DFT results

crystal	symmetry	system	functional	remark	result	experimental value
W₃C (tritungsten carbide)	Pnma	(010) biaxial strain, ε = -0.8%	r2SCAN meta-GGA	-	a-axis lattice constant 5.509 angstrom; b 7.609 angstrom; cell length c 4.939 angstrom; mass density 18.08 g/cm³; mean NN distance 2.167 angstrom; minimum first-shell distance around W 2.155 angstrom	-
IrSi (iridium monosilicide)	P2₁3	uniaxially strained by +1% along [001], zero transverse strain	DFT (PBEsol)	without LO-TO splitting	highest optical phonon frequency at Γ 354 cm-1	-
H₂CdGeO₄	Pm	(001) biaxial strain, ε = -0.5%	DFT (PBEsol)	-	electron effective mass m* 0.26 m₀	-
cubic perovskite lead titanium oxide	-	-	B3PW91	-	calculated direct band gap 2.993 eV	-
Al2B4N5As	P3m1	at 6 GPa	PBE+D3(BJ)	-	a-axis lattice constant 2.572 angstrom; cell length c 20.19 angstrom; mass density 3.478 g/cm³; mean NN distance 1.672 angstrom; minimum first-shell distance around Al 1.823 angstrom; longest center-to-vertex distance in the Al coordination polyhedron 2.259 angstrom	-
hexagonal gallium mononitride	-	cell parameters taken from AlN	r2SCAN meta-GGA	-	calculated bandgap 2.98 eV	unstrained GaN (hexagonal, P63mc): band gap = 3.45 eV
HfZrVN₃	I4mm	-	DFT (PBEsol)	doubtful	highest spin moment of any atom 0.857 μ_B	-
ZnMnO₃	I4/mcm	-	PET-OMat-S (machine-learned potential)	without LO-TO splitting	highest optical phonon frequency at Γ 795 cm-1	-
Sr₂BiTaO₆	Pmm2	-	DFT (PBEsol)	-	lowest Γ-point phonon frequency excluding acoustic modes (imaginary reported as negative) -78.10 cm-1; mean clamped-ion dielectric constant 4.588; static refractive index n(0) averaged over directions 2.142	-
MnFe₃	R-3m	-	PET-OMat-S (machine-learned potential)	-	elastic stiffness coefficient c44 73.11 GPa; Poisson's ratio (Voigt–Reuss–Hill average) 0.292; polycrystalline longitudinal sound velocity 5.820 km s⁻¹; vt (polycrystal) 3.154 km s⁻¹; Debye temperature derived from elastic moduli 468.5 K	-
ScRuGe	P-62m	(0001) biaxial strain, ε = -3.6%	DFT (PBE)	doubtful	density of states within about 0.2 eV of the Fermi energy 0.559 states/eV per atom	-
HfZrRe₂Si₂	Pm	-	SevenNet-0 (machine-learned potential)	-	V/N 16.1 Å³/atom	-
HgZnSe₂	P6₃mc	-	Stillinger-Weber (force field)	-	G_VRH 22.44 GPa; Hill-averaged Young's modulus 59.74 GPa; elastic stiffness coefficient c11 100.2 GPa; elastic stiffness coefficient c12 47.41 GPa; elastic stiffness coefficient c13 38.56 GPa; elastic stiffness coefficient c33 84.44 GPa	-
Ga₄SeS₃	P3m1	-	revPBE+D3(BJ)	-	hole conductivity effective mass (directional harmonic mean) 0.332 m₀	-
cubic strontium titanium oxide	Pm-3m	uniaxial [001] strain of -1%	DFT-LDA	-	calculated direct band gap 2.077 eV	unstrained SrTiO3 (cubic perovskite, Pm-3m): smallest direct gap = 3.75 eV
W₃MoO₁₂	R-3	-	DFT (PBE)	-	calculated direct band gap 0.412 eV	-
Zn2PBr	R3m	-	PBE+D3(BJ)	without LO-TO splitting	highest optical phonon frequency at Γ 355 cm-1	-
PtAu	P4/mmm	(110) biaxial strain, ε = -0.5%	PET-OMAD-S (machine-learned potential)	-	lowest Γ-point phonon frequency excluding acoustic modes (imaginary reported as negative) 105.8 cm-1	-
Ni₄GeSi₃	R3	-	DFT (PBE)	-	mass density 6.785 g/cm³; mean NN distance 2.384 angstrom; a-axis lattice constant 6.436 angstrom; cell length c 8.016 angstrom; ⟨d⟩ from the Ni site to its 13 NNs 2.621 angstrom	-
Li2TaNbO6	R-3	+3% uniaxial strain along [11-20], other dimensions held	DFT (PBE)	-	energy difference ΔE with respect to the unstrained lattice 7.201 meV per atom; uniaxial stress (+ tensile, − compressive) 7.440 GPa	-
K₂SbNbO₆	Pmm2	-	LAK	doubtful	hole conductivity effective mass (directional harmonic mean) 1.288 m₀	-
BaCdOSe	Pm	-	SevenNet-l3i5 (machine-learned potential)	-	formation energy -1.53 eV per atom	-
W₂Se₃S	-	two-dimensional crystal, +3% uniaxial strain along the shortest lattice vector, other dimensions fixed	DFT (PBE)	-	E_vac − E_VBM 5.27 eV	-
Sr₂ZrSnO₆	I4/m	(001) biaxial strain, ε = +1.5%	DFT (PBEsol)	-	energy difference ΔE with respect to the unstrained lattice 4.964 meV per atom; average in-plane stress (tensile positive) 4.091 GPa	-
SrAl4O7	C2/c	-1.2% uniaxial strain along [100]	DFT (PBEsol)	-	a-axis lattice constant 12.94 angstrom; b 9.078 angstrom; cell length c 5.559 angstrom; mass density 3.259 g/cm³; mean NN distance 1.813 angstrom; minimum first-shell distance around O 1.730 angstrom	SrAl4O7 (C2/c): a = 13.039, b = 9.011, c = 5.536 Å (crystal structure refinement, on the paper's own axes); SrAl4O7 (β, orthorhombic, Cmme): density = 4.84 g/cm³ (single crystal, X-ray density, phase prepared at high pressure)
WVS3Se	P3m1	-	PBE+D3(BJ)	-	magnetic moment 0.12 μB per atom	-
10H-zinc(II) sulfide	-	(10-10) biaxial strain, ε = -1.5%	PET-OMat-S (machine-learned potential)	-	V/N 19.8 Å³/atom	unstrained ZnS (10-layer polytype, P63mc): volume = 19.76 Å³/atom (diffraction)
W2GeSiO8	Cmmm	-	DFT (PBEsol)	-	mass density 8.360 g/cm³; mean NN distance 1.847 angstrom; a-axis lattice constant 6.415 angstrom; b 6.624 angstrom; cell length c 5.575 angstrom; ⟨d⟩ from the W site to its 6 NNs 2.022 angstrom	-
Al₂CS	R3m	(0001) biaxial strain, ε = -2%	HSE06@PBE	-	calculated direct band gap 2.698 eV	-
CdZnS2	P3m1	+1.2% biaxial strain in the (10-10) plane	revPBE	-	electron effective mass m* 0.15 m₀	-
BN (boron nitride)	P-6m2	uniaxial [11-20] strain of -1%	rev-vdW-DF2	-	cell length c 6.475 angstrom; mass density 2.350 g/cm³; mean NN distance 1.441 angstrom; minimum first-shell distance around N 1.441 angstrom; longest center-to-vertex distance in the N coordination polyhedron 1.449 angstrom; ⟨ε⊥⟩ 0.094 %	unstrained BN (cubic (cBN), F-43m): density = 3.43 g/cm³ (293 K); unstrained BN (α, hexagonal, P-6m2): a = 2.504, c = 6.661 Å
InGaAlP3	P3m1	-1% biaxial strain in the (10-10) plane	PET-OMat-S (machine-learned potential)	-	energy difference ΔE with respect to the unstrained lattice 2.070 meV per atom; average in-plane stress (tensile positive) -1.476 GPa	-